First-principles data

crystal & space group & system & method & remark & result & expt. \\
\hline
MgSn$_3$O$_4$ & P4mm & - & r²SCAN & - & electron band mass 0.49 m₀ & - \\
vacancy-ordered double perovskite Cs$_2$SnCl$_6$ & - & (001) plane strained biaxially by -1% & PET-OMAD-S+D3(BJ) (machine-learned potential) & without LO-TO splitting & top zone-centre optical mode 302 cm-1 & unstrained Cs2SnCl6 (vacancy-ordered double perovskite, Fm-3m): highest zone-centre phonon 308 cm⁻¹ (powder, Raman spectroscopy) \\
SrMgSe$_2$ & R$\bar{3}$m & (0001) plane strained biaxially by -0.75% & PBE & - & V/N 25.5 Å^3/atom & - \\
Si$_3$C & P$\bar{4}$m2 & (001) plane strained biaxially by +2.4% & Tersoff (force field) & - & strain energy 11.84 meV/atom; mean in-plane stress (negative in compression) 5.442 GPa & - \\
InGaAlP$_3$ & P3m1 & - & PBEsol & - & electron band mass 0.13 m₀ & - \\
Sr$_2$PdO$_3$ & Immm & - & PBE & - & unit-cell parameter a 3.586 Å; lattice parameter b 4.032 Å; unit cell dimension c 12.89 Å; calculated density 5.875 g/cm3; mean nearest-neighbour distance 2.189 Å & a = 3.978, b = 3.531, c = 12.824 Å (orthorhombic Sr2CuO3 type, 295 K, powder XRD, on the paper's own axes), density 6.06 g/cm³ (X-ray density, X-ray powder diffraction) \\
AgCu$_2$Sn & Amm2 & (100) plane strained biaxially by -0.75% & optB88-vdW & - & V/N 16.2 Å^3/atom & - \\
Ge$_2$ZrTiO$_6$ & P4mm & - & PBE & - & minimum optical phonon frequency ω$_{min}$ at the Γ point (imaginary modes negative) -181.5 cm-1; average high-frequency dielectric constant 5.718; zero-frequency electronic refractive index (directional average) 2.391; birefringence n$_∥$ − n$_⊥$ relative to the optic axis -0.069 & - \\